Crystal & Space group & Case & Functional & Remark & Result & expt. \\
\hline
α-V₂Zn₃O₈ & - & - & r2SCAN, Reuss's bound at 300 K & - & r2SCAN-calculated K_Reuss at room temperature 123.3 GPa & bulk modulus 115 GPa (powder, high-pressure XRD to 15 GPa) \\
PbCl2-type BaCl₂ & - & - & HSE06 & - & calculated energy gap 6.35 eV & - \\
Y2W2O7 & R3m & - & HSE06 & - & calculated smallest valence-to-conduction band separation at the same k-point 0.15 eV & - \\
Zn₃MgTe₄ & I4̄2m, no. 121 & - & r2SCAN+rVV10 & - & mass density 5.15 g/cm3; decomposition energy (negative if stable) 13 meV/atom; cohesive energy per atom 2.74 eV/atom & - \\
La3Ga5ZrO14 & P321 & - & r2SCAN & - & ε_∞ (r2SCAN) 3.86 & - \\
TlGe3SbTe5 & R3m & - & G0W0 with the Wannier-Mott model (from r2SCAN) & estimated for the indirect exciton, with the direct one at 0.79 eV, and with the binding by the Wannier-Mott model & calculated optical bandgap at the G0W0/BSE level 0.67 eV & - \\
Zr₅YN₆ & C2/m, no. 12 & - & PBEsol & - & mass density 7.18 g/cm3; decomposition energy (negative if stable) 13 meV/atom; density of states at the Fermi level 0.31 per eV per atom & - \\
NiTa₄B & P4/nbm, no. 125 & (221) facet, spin-unpolarized & r2SCAN & - & work function Φ 4.14 eV & - \\
GdBiTe3 & R3m & - & r2SCAN+rVV10 & - & mass density 7.13 g/cm3; decomposition energy (negative if stable) 30 meV/atom; cohesive energy per atom 3.80 eV/atom & - \\
Ti3Cu3O & Fd-3m & - & r2SCAN & - & modulus of elasticity in shear 82 GPa; Young's modulus E 212 GPa & - \\
SrLaMgTaO6 & P21 & - & r2SCAN & - & mass density 6.90 g/cm3; decomposition energy (negative if stable) -16 meV/atom; cohesive energy per atom 6.65 eV/atom & - \\
Bi₃GeSe₆ & Cmc2₁, no. 36 & (350) facet & r2SCAN+rVV10 & perhaps lowered by a distortion & γ_surf 0.31 J/m² & - \\